DFT results

Formula  Symmetry  Functional  Calculated minimum direct band gap [eV]  lab value
cubic Cs2LiGaF6  Fm-3m, cubic  HSE06  8.47  -
zeta-V2O5  -  r2SCAN+rVV10  2.07  V2O5 (Pmmn): smallest direct gap = 2.3 eV (powder, diffuse reflectance)
orthorhombic TlF  Cmcm, orthorhombic  HSE06  3.69  -
orthorhombic KTlO  Pnma, orthorhombic  r²SCAN  2.09  -